First-principles data

r²SCAN run on Cd₂SnSiAs₄ (No. 82), tin-site gallium, 1 in 4 finished: theoretical widest gap near the Fermi level = 0.606 eV, theoretical gap between filled and empty levels = 0.000 eV
TPSSh run on Rb₄CdP₂ (No. 166), rubidium-site potassium (9-fold site), 1 in 16 finished: theoretical widest gap near the Fermi level = 1.385 eV, theoretical gap between filled and empty levels = 1.385 eV
HSE run on Rb₂HgC₄N₄ (No. 141), neutral antisite carbon on the nitrogen sublattice, 44-atom cell finished: theoretical widest gap near the Fermi level = 4.327 eV, theoretical gap between filled and empty levels = 2.156 eV, net spin moment of the cell = 1 μB, largest spin moment on one atom = 0.191 μB
HSE run on ordered Cd₀.₇₅Hg₀.₂₅S (No. 215), mercury-site gallium, 1 in 4 finished: theoretical widest gap near the Fermi level = 1.593 eV, theoretical gap between filled and empty levels = 0.000 eV
HSE run on HgTl2SnI4 (C2/m), neutral I interstitial, 24-atom cell (remark: doubtful) finished: theoretical widest gap near the Fermi level = 1.128 eV
vdW-DF run on 2H-WTe₂ finished: theoretical widest gap near the Fermi level = 0.917 eV, theoretical gap between filled and empty levels = 0.917 eV [experiment: WTe2 (1T', 6-layer polytype): band gap = 0.06 eV (quantum spin Hall monolayer on bilayer graphene/6H-SiC, scanning tunneling spectroscopy)]
GGA-PBEsol run on Zn₃GaAlN₄ (No. 9), aluminum-site germanium, 16.7% Ge finished: theoretical widest gap near the Fermi level = 0.808 eV, theoretical gap between filled and empty levels = 0.000 eV
r²SCAN run on Ti₂Pd₂InSb (No. 43), indium-site germanium, 1 in 4 finished: theoretical widest gap near the Fermi level = 0.540 eV, theoretical gap between filled and empty levels = 0.000 eV
HISS run on RbGaCr₂O₈ (No. 12) finished: theoretical widest gap near the Fermi level = 4.381 eV, theoretical gap between filled and empty levels = 4.381 eV
GGA-PBEsol run on In₂ZrF₆ (No. 12) finished: theoretical widest gap near the Fermi level = 2.653 eV, theoretical gap between filled and empty levels = 2.653 eV
HSE run on double perovskite Sr₂AlTaO₆ (No. 225) finished: theoretical widest gap near the Fermi level = 5.273 eV, theoretical gap between filled and empty levels = 5.273 eV
HSE run on Sn₂Si₅ (No. 12) finished: theoretical widest gap near the Fermi level = 0.628 eV, theoretical gap between filled and empty levels = 0.628 eV
GFN1-xTB (tight binding) run on cubic BP, boron-site copper, 12.5% Cu finished: theoretical widest gap near the Fermi level = 0.668 eV, theoretical gap between filled and empty levels = 0.000 eV [experiment: undoped BP (F-43m): band gap = 2.0 eV (300 K)]
DSH run on ordered Cd₀.₈Zn₀.₂Te (No. 82) finished: theoretical widest gap near the Fermi level = 1.945 eV, theoretical gap between filled and empty levels = 1.945 eV [experiment: Cd0.8Zn0.2Te (alloy, F-43m): band gap = 1.57 eV (300 K, optical transmission cut-on)]
HSE run on PbHfO₃ (No. 2) finished: theoretical widest gap near the Fermi level = 3.328 eV, theoretical gap between filled and empty levels = 3.328 eV [experiment: PbHfO3 (perovskite, Pbam): band gap = 3.4 eV (optical measurement)]
GGA-PBEsol run on gamma-Li₃PS₄, neutral antisite phosphorus on the sulfur sublattice (site 1 of 3), 32-atom cell finished: theoretical widest gap near the Fermi level = 1.468 eV, theoretical gap between filled and empty levels = 0.452 eV
revPBE0 run on delafossite ScCuO₂ (No. 166), scandium-site chromium, 1 in 7 finished: theoretical widest gap near the Fermi level = 4.315 eV, theoretical gap between filled and empty levels = 4.315 eV, net spin moment of the cell = 3 μB, largest spin moment on one atom = 2.888 μB [experiment: undoped ScCuO2 (3-layer polytype, R-3m): optical gap = 3.88 eV (powder, UV-vis absorption spectra)]
HSE run on Gd₂Si₂O₇ (No. 12) finished: theoretical widest gap near the Fermi level = 6.355 eV, theoretical gap between filled and empty levels = 6.355 eV, largest spin moment on one atom = 6.928 μB
TM run on RbCaH₂F (No. 123), calcium-site antimony, 1 in 6 finished: theoretical widest gap near the Fermi level = 1.261 eV, theoretical gap between filled and empty levels = 0.599 eV
r²SCAN run on kesterite Cu₂ZnGeS₄ (No. 82), zinc-site iridium, 1 in 4 finished: theoretical widest gap near the Fermi level = 0.230 eV, theoretical gap between filled and empty levels = 0.230 eV [experiment: undoped Cu2ZnGeS4 (I-4): band gap = 2.11 eV (10 K, optical transmission)]
HSE run on KFeO₂ (No. 122), iron-site cobalt, 1 in 8 finished: theoretical widest gap near the Fermi level = 3.191 eV, theoretical gap between filled and empty levels = 3.191 eV, net spin moment of the cell = 1 μB, largest spin moment on one atom = 3.880 μB
r2SCANh run on Zr₂TiGeO₈ (No. 35), oxygen-site phosphorus (site 1 of 4), 1 in 16 finished: theoretical widest gap near the Fermi level = 1.940 eV, theoretical gap between filled and empty levels = 1.940 eV, net spin moment of the cell = 1 μB, largest spin moment on one atom = 0.409 μB
GGA-PBEsol run on CuAlTe₂ (No. 122), tellurium-site germanium, 12.5% Ge finished: theoretical widest gap near the Fermi level = 0.655 eV, theoretical gap between filled and empty levels = 0.000 eV [experiment: undoped CuAlTe2 (I-42d): band gap = 2.06 eV (approximate)]
B3LYP run on ZnGeO3 (Pnma) finished: theoretical widest gap near the Fermi level = 4.235 eV, theoretical gap between filled and empty levels = 4.235 eV
optB88-vdW run on K₂PbHgCl₆ (No. 146), potassium-site rubidium (site 2 of 2), 1 in 6 finished: theoretical widest gap near the Fermi level = 1.774 eV, theoretical gap between filled and empty levels = 1.774 eV
HSE run on CdZn₅Te₆ (No. 115), zinc-site gallium (site 3 of 3), 1 in 10 finished: theoretical widest gap near the Fermi level = 1.341 eV, theoretical gap between filled and empty levels = 0.000 eV
vdW-DF2 run on BaScAsO₅ (No. 15), neutral barium self-interstitial, 32-atom cell finished: theoretical widest gap near the Fermi level = 2.576 eV, theoretical gap between filled and empty levels = 2.576 eV
HSE run on galena (PbS) (Fm-3m), As substituting for Pb, 1 in 16 finished: theoretical widest gap near the Fermi level = 1.008 eV, theoretical gap between filled and empty levels = 0.000 eV [experiment: undoped PbS (Fm-3m): band gap = 0.4 eV (298 K)]
OFR2 run on cobalt yellow (K₃CoN₆O₁₂), neutral hydrogen in an interstitial position, 44-atom cell finished: theoretical widest gap near the Fermi level = 1.485 eV, theoretical gap between filled and empty levels = 1.075 eV
HSE run on alpha-Mg₂C₃, magnesium-site silver, 1 in 16 finished: theoretical widest gap near the Fermi level = 1.647 eV, theoretical gap between filled and empty levels = 0.430 eV, net spin moment of the cell = 1 μB, largest spin moment on one atom = 0.084 μB
CAM-B3LYP run on Cd₄SiSe₆ (No. 9) finished: theoretical widest gap near the Fermi level = 4.375 eV, theoretical gap between filled and empty levels = 4.375 eV [experiment: band gap = 1.74 eV (single crystal, direct, photocurrent quantum yield spectra)]
evGW0@r2SCAN run on KAuTe₂ (No. 127), tellurium-site antimony, 1 in 16 finished: theoretical widest gap near the Fermi level = 1.007 eV, theoretical gap between filled and empty levels = 1.007 eV